crystal; space group; system; functional; remark; result; expt.
TlCdZrF₇; Cmcm; -; DD-RSH-CAM; -; "calculated max. energy gap near E_F 8.332 eV; calculated HOMO-LUMO energy gap ΔE_HL 8.332 eV"; -
Lu2Te3; R-3; Sc substituting for Lu (site 2 of 3), 1 in 12; HSE06; -; "calculated max. energy gap near E_F 1.568 eV; calculated HOMO-LUMO energy gap ΔE_HL 1.568 eV"; -
α-Cs₃Sb₂Cl₉; P3̄m1; Hg at the Sb position, 1 of 4 replaced; HSE06; -; calculated max. energy gap near E_F 2.315 eV; undoped Cs3Sb2Cl9 (P-3m1): optical gap 3.09 eV (powder)
Ba₂ZrGeO₆; Fm3̄m; Ti at the Ge position, 1 of 4 replaced; HSE06; -; "calculated max. energy gap near E_F 4.504 eV; calculated HOMO-LUMO energy gap ΔE_HL 4.504 eV"; -
CaAl2B2O7; R32; Sn substituting for Al, 1 in 8; HISS; doubtful: the cell isn't fully relaxed; "calculated max. energy gap near E_F 2.820 eV; calculated HOMO-LUMO energy gap ΔE_HL 2.498 eV; M_tot per cell 1 μB; maximum local spin moment 0.193 μB"; -
lithium niobate-type ZnGeO₃; -; Mn at the Zn position, 1 of 8 replaced; r2SCAN0; -; "calculated max. energy gap near E_F 3.747 eV; calculated HOMO-LUMO energy gap ΔE_HL 3.747 eV; M_tot per cell 5 μB; maximum local spin moment 4.348 μB"; -
MgGeP₂; I4̄2d; Se at the Ge position, dopant: Se, 12.5%; MN12-SX; -; "calculated max. energy gap near E_F 0.747 eV; calculated HOMO-LUMO energy gap ΔE_HL 0.747 eV"; undoped MgGeP2 (sphalerite, F-43m): band gap 2.0 eV
CuGaSnSe₄; I4̄; Zn at the Ga position, 1 of 5 replaced; HSE06; -; "calculated max. energy gap near E_F 1.502 eV; calculated HOMO-LUMO energy gap ΔE_HL 0.000 eV"; undoped CuGaSnSe4 (tetragonal): band gap 1.42 eV
NaAg₂PS₄; I4̄2m; neutral antisite Ag on the Na sublattice, periodic cell with 32 atoms; DD-RSH-CAM; -; "calculated max. energy gap near E_F 2.861 eV; calculated HOMO-LUMO energy gap ΔE_HL 2.861 eV"; -
Na₂BiSbTe₄; P2/m; Ti at the Sb position, 1 of 4 replaced; rMS-RPBEl; -; "calculated max. energy gap near E_F 0.449 eV; calculated HOMO-LUMO energy gap ΔE_HL 0.449 eV"; -
h-YInO₃; -; Ti at the In position, 1 of 6 replaced; HSE06; doubtful: the k-mesh, or the interpolation on it, may be too coarse; calculated max. energy gap near E_F 3.506 eV; undoped YInO3 (P63cm): band gap 3.8 eV (powder, diffuse reflectance edge)
In2Ga5Sb7; P1; -; HSE06; -; "calculated max. energy gap near E_F 0.528 eV; calculated HOMO-LUMO energy gap ΔE_HL 0.528 eV"; -